Computed values

When omega-titanium (biaxial ε$_{∥}$ = -1.5%, (0001) plane) is calculated with MEAM (force field) (remark: without LO-TO splitting), the highest zone-center phonon is 269 cm-1.

When zinc-blende ZnSe (space group F-43m) (at 1.5 GPa) is calculated with mBJ, the electron effective mass is 0.19 m_e. As measured, ZnSe (cubic, F-43m) at ambient pressure has an electron mass of 0.17 m_e.

We ran SCAN on germanium-I (P = 4 GPa) and found that its volume is 21.7 Å³/atom. Measurements on Ge (Fd-3m) at ambient pressure find a volume of 22.63 Å³/atom (298 K, diffraction).

When γ-titanium monoaluminide (space group P4/mmm) is calculated with PBEsol, the volume is 15.8 Å³/atom.

When SbAuPdSn (space group P3m1) is calculated with SevenNet-l3i5 (machine-learned potential), the elastic constant C44 is 15.72 GPa, the Poisson's ratio (Hill average) is 0.415, the longitudinal speed of sound in a polycrystal is 3.259 km/s, the transverse speed of sound in a polycrystal is 1.240 km/s and the elastic Debye temperature is 148.5 K.

When Ag$_{2}$AlInTe$_{4}$ (space group I$\bar{4}$) is calculated with r2SCAN+rVV10 (remark: doubtful: it includes the strain energy of another functional's geometry), the formation energy is -0.36 eV/atom.

We ran PET-OMAD-S (machine-learned potential) on half-Heusler LiCdAs (space group F-43m) and found that its volume is 20.2 Å³/atom.

We ran GW (G₀W₀@PBE) on cubic cadmium(II) telluride (under uniaxial strain of -2% in the [111] direction) and found that its calculated smallest direct gap is 1.317 eV. In experiments on unstrained CdTe (F-43m), the band gap is 1.44 eV (298 K).

When cubic BaCl2 (space group Fm-3m) (at 4 GPa) is calculated with PBEsol, the hole mass (harmonic mean over directions) is 1.002 m_e.

When ZnTe (zinc telluride) (space group F$\bar{4}$3m) is calculated with LDA, the volume is 27.1 Å³/atom. In experiments on ZnTe (F-43m), the volume is 28.22 Å³/atom (diffraction).

We ran PET-OMAD-S (machine-learned potential) on rocksalt rubidium iodide (space group Fm$\bar{3}$m) (P = 1 GPa) and found that its shear modulus (Hill average) is 5.61 GPa, its Young's modulus (Hill average) is 15.05 GPa, its elastic constant C11 is 38.94 GPa, its elastic constant C12 is 4.21 GPa, its elastic constant C44 is 1.99 GPa and its Poisson's ratio (Hill average) is 0.341. Experimentally, RbI (Fm-3m) at ambient pressure has a Young's modulus of 13 GPa (polycrystal, 298 K) and a C44 of 2.9 GPa (single crystal, 298 K, adiabatic). Experimentally, RbI (NaCl structure, Fm-3m) at ambient pressure has a shear modulus of 5.03 GPa (polycrystal, 298 K, Voigt-Reuss-Hill average of single-crystal constants, from single-crystal elastic constants). Experimentally, RbI (NaCl type, Fm-3m) at ambient pressure has a C12 of 3.776 GPa (single crystal, 298 K). Experimentally, RbI (rock salt, Fm-3m) at ambient pressure has a C11 of 25.85 GPa (single crystal) and a Poisson's ratio of 0.303 (298 K, Hill average of measured single-crystal constants, ultrasonic pulse).

We ran LDA on body-centered cubic vanadium metal (P = 3 GPa) and found that its volume is 12.5 Å³/atom. Measurements on V (Im-3m) at ambient pressure find a volume of 13.86 Å³/atom (diffraction).

When rhombohedral Al4C3 (space group R-3m) (at 2 GPa) is calculated with mBJ, the calculated band gap is 2.00 eV. Measurements on Al4C3 (R-3m) at ambient pressure find a band gap of 2.3 eV (single crystal, optical absorption).

When rock-salt TiC (space group Fm-3m) is calculated with PBE, the volume is 10.2 Å³/atom. When it is measured, the volume is 10.13 Å³/atom (diffraction).

We ran r2SCAN on BaAlGeH (space group P3m1) (-1% biaxial strain in the (0001) plane) (remark: doubtful) and found that its hole mass (harmonic mean over directions) is 0.383 m_e.

We ran HSEsol on rock-salt BaTe (space group Fm-3m) and found that its calculated smallest direct gap is 2.601 eV.